First-principles data

AlAs4GaIn2 (Pm, #6), (001)-plane biaxial strain: -1%
functional: DFT (PBE)
average volume per atom: 26.2 Å³ per atom

MgO3Zn2 (P3m1, #156)
functional: DFT (PBEsol)
unit-cell edge length a: 3.231 Å
c-axis lattice parameter: 7.867 Å
density: 4.742 g/cm3
nearest-neighbor distance averaged over all atoms: 1.970 Å
minimum distance from Mg to its nearest neighbors: 1.964 Å
maximum distance from Mg to its first-shell neighbors: 1.977 Å

S2Sb2SnTe2, freestanding sheet, in-plane ε_xx = ε_yy = +2%
functional: revPBE
remark: doubtful
ionization potential: 5.12 eV

SrTiO3 (Imma), -2.4% biaxial strain in the (001) plane, other dimensions held
functional: DFT (PBE)
lowest zone-center optical phonon frequency (negative if imaginary): 38.11 cm-1
average ε_∞: 6.277
direction-averaged n(0): 2.505
experimental value: unstrained SrTiO3 (Pm-3m): electronic permittivity 6.1 (from refractive index squared), refractive index 2.409 (single crystal, at 589 nm)

Cd5STe4 (R3m), +1.6% uniaxial strain along [11-20], other dimensions held
functional: vdW-DF-C09
calculated VBM–CBM gap: 0.29 eV

Au2GeS3 (Imm2, #44)
functional: SCAN
DOS near E_F (about ±0.2 eV): 0.155 states/eV per atom
relative energy E_rel (reference: Cc structure): 46.52 meV per atom

CuAu-ordered AsGa2P, +0.5% [001] uniaxial strain
functional: GFN1-xTB (tight binding)
average volume per atom: 23.2 Å³ per atom

Ge3Ni5 (C2/c, #15), +1% [001] uniaxial strain
functional: DFT (PBEsol)
DOS near E_F (about ±0.4 eV): 0.528 states/eV per atom
E(ε) − E(0): 0.624 meV per atom
axial stress under uniaxial loading (tensile positive): 1.699 GPa

PbSi3C2Ge2 (Amm2)
functional: MACE-MPA-0 (machine-learned potential)
remark: doubtful: it relaxed to a cell whose proportions differ from the given one's by over 8%
average volume per atom: 17.2 Å³ per atom

2H-Se2W, at a pressure of 6 GPa
functional: PBE+D3(BJ)
lowest zone-center optical phonon frequency (negative if imaginary): 39.96 cm-1

K2O6WZr (P4/mmm, #123), (100)-plane biaxial strain: -1.6%
functional: DFT (PBEsol)
DOS near E_F (about ±0.2 eV): 0.102 states/eV per atom
E(ε) − E(0): 9.537 meV per atom
average of the two in-plane principal stresses (tension taken as positive): -7.063 GPa

AgCuIn (Imma, #74)
functional: DFT (PBEsol)
ΔH_f: 0.03 eV per atom

CuHgNaTe2 (P-4m2, #115)
functional: DFT (PBEsol)
remark: without LO-TO splitting
ω_max(Γ): 234 cm-1

Cd4HgSe5 (P3m1), +2.4% biaxial strain in the (0001) plane, other dimensions held
functional: CHGNet 0.3.0 (machine-learned potential)
E(ε) − E(0): 9.689 meV per atom
average of the two in-plane principal stresses (tension taken as positive): 1.973 GPa

CaMnO2 (C2/m, #12), (001)-plane biaxial strain: -2.4%
functional: rigid-ion Morse (force field)
E(ε) − E(0): 9.691 meV per atom
average of the two in-plane principal stresses (tension taken as positive): -5.444 GPa

AgCoCuPt (Pmmm, #47)
functional: PET-OMat-S (machine-learned potential)
average volume per atom: 14.2 Å³ per atom

Cu (Fm-3m, #225)
functional: DFT (PBE)
nearest-neighbor distance averaged over all atoms: 2.570 Å
unit-cell edge length a: 3.635 Å
average distance from the Cu site to its 12 nearest neighbors: 2.570 Å
experimental value: a = 3.61 Å (fcc, 298 K)

CdCr2S4 thiospinel, (001)-plane biaxial strain: +0.5%
functional: PET-OMat-S (machine-learned potential)
remark: without LO-TO splitting
ω_max(Γ): 369 cm-1
experimental value: unstrained CdCr2S4 (cubic spinel, Fd-3m): highest zone-centre phonon 396 cm⁻¹ (single crystal, Raman scattering)

La4HfTi3O14 (R-3m)
functional: DFT (PBE)
remark: doubtful
electron effective mass m*: 1.12 m0

AgCrO2 (C2/m, #12), (010)-plane biaxial strain: +1.5%, cell clamped out of plane
functional: DFT (PBEsol)
largest atomic spin magnetic moment: 2.658 μB
E(ε) − E(0): 6.022 meV per atom
average of the two in-plane principal stresses (tension taken as positive): 5.760 GPa

Al3As4In (Amm2, #38)
functional: HSE06@PBE
calculated direct gap E_g,dir: 1.969 eV

WS2 (P63/mmc), +1.5% uniaxial strain along [1-100]
functional: PET-OMat-S+D3(BJ) (machine-learned potential)
lowest zone-center optical phonon frequency (negative if imaginary): 22.18 cm-1

hexagonal close-packed Al
functional: DFT (PBE)
stiffness matrix element C13: 54.15 GPa
stiffness matrix element C33: 117.2 GPa
stiffness matrix element C44: 14.30 GPa
Poisson's ratio (Hill): 0.363
longitudinal sound speed in the polycrystalline material: 6.300 km s⁻¹
v_t (polycrystal): 2.920 km s⁻¹
experimental value: Al (Fm-3m): Poisson's ratio 0.34, longitudinal speed of sound 6300 m/s (293 K); Al (phase not stated): transverse speed of sound 3.04 km/s (298 K, orientation average)

FeGa4O8Zn (F-43m, #216), at a pressure of 9 GPa
functional: DFT-LDA
remark: doubtful
DOS near E_F (about ±0.4 eV): 0.214 states/eV per atom
spin polarisation near the Fermi level: -96.48 %

In4PAs3 (Cmm2)
functional: DFT (PBE)
maximum distance from As to its first-shell neighbors: 2.678 Å

MgO2Zn (P3m1, #156), (10-10)-plane biaxial strain: -1%
functional: DFT (r2SCAN)
electron effective mass m*: 0.33 m0

rock-salt BaO (Fm-3m)
functional: GW (G0W0 from PBE)
calculated direct gap E_g,dir: 3.325 eV
experimental value: smallest direct gap 3.98 eV (NaCl type, single crystal, 2 K, direct gap at X point)

FPW (P-6m2, #187)
functional: PBE+D3(BJ)
average volume per atom: 14.7 Å³ per atom

AlMgO4Sc (R3m, #160), fixed CdScAlO4 cell
functional: DFT (PBEsol)
electron effective mass m*: 0.76 m0

BaCaO2 (P-6m2, #187)
functional: MACE-MPA-0 (machine-learned potential)
remark: without LO-TO splitting
ω_max(Γ): 429 cm-1

Al2Ga3N3Sb2 (R3m, #160)
functional: PET-OMat-S (machine-learned potential)
remark: without LO-TO splitting
ω_max(Γ): 637 cm-1

N3NbTa2 (P3, #143)
functional: DFT (r2SCAN)
remark: doubtful: the average over energy may be far from the value at the Fermi level itself, and can even change the other way
DOS near E_F (about ±0.4 eV): 0.109 states/eV per atom